PbTa2O6 (Pnma) by GGA-PBEsol => computed direct gap Eg,dir 2.550 eV
NiAs-type CoAs by MACE-MPA-0 (machine-learned potential) => formation enthalpy -0.26 eV/atom; vs expt.: CoAs (Pnma): formation enthalpy -0.295 eV/atom
Mg4ReN4 (magnesium rhenium nitride) (P-43m, no. 215), +3% biaxial (001) strain at constant perpendicular cell length by GGA-PBEsol => density of states N(E) averaged over approximately EF ± 0.2 eV 0.543 states/eV per atom, spin polarization near EF 41.37 %, largest local spin magnetic moment μ_spin 1.100 μ_B, energy relative to the unstrained structure 19.30 meV per atom, average in-plane stress (tensile positive) 7.818 GPa
InAlO3 (indium aluminum oxide) (R3c, no. 161), lattice fixed to that of InGaO3 by GGA-PBE => computed bandgap 1.91 eV
AgCd2AlTe4 (silver cadmium aluminum telluride) (P1, no. 1) by GGA-PBEsol (remark: doubtful: the gap is so narrow that the bands may be inverted) => directional harmonic mean hole mass ⟨1/mh*⟩⁻¹ 0.456 m_0
CsCl-type FeTi, +3.6% (001) biaxial strain by GGA-PBEsol => average volume per atom 13.1 A^3/atom; vs expt.: unstrained FeTi (Pm-3m): volume 13.18 Å³/atom (diffraction)
Sr3Si2P4 (C2/c, no. 15) by LDA => computed direct gap Eg,dir 1.013 eV
Al3NP2 (P3m1, no. 156) by GGA-PBE => second-order elastic constant C44 44.33 GPa, polycrystalline Poisson's ratio ν (Hill average) 0.287, hardness (Vickers, empirical estimate) 7.299 GPa, aggregate compressional wave velocity VP 8.004 km s⁻¹, transverse sound velocity vt of the polycrystalline aggregate 4.373 km s⁻¹, ΘD (elastic) 562.7 K
spinel CuGa2O4 (Fd-3m) by r²SCAN => average volume per atom 10.3 A^3/atom
TlH2F (P4/mmm, no. 123) by GGA-PBE => density of states N(E) averaged over approximately EF ± 0.2 eV 0.097 states/eV per atom
InGaAl2P4 (indium gallium aluminum phosphide) (P1, no. 1) by GGA-PBEsol => relative energy taking the Pm atomic ordering with 62% unlike-species pairs as zero -0.374 meV per atom
ScGaAl4N6 (Cm) by PET-OMAD-S+D3(BJ) (machine-learned potential) => Voigt–Reuss–Hill shear modulus 87.26 GPa, isotropic Young's modulus in the Voigt–Reuss–Hill (VRH) scheme 226.8 GPa, polycrystalline Poisson's ratio ν (Hill average) 0.299, aggregate compressional wave velocity VP 8.883 km s⁻¹, transverse sound velocity vt of the polycrystalline aggregate 4.752 km s⁻¹, ΘD (elastic) 711.0 K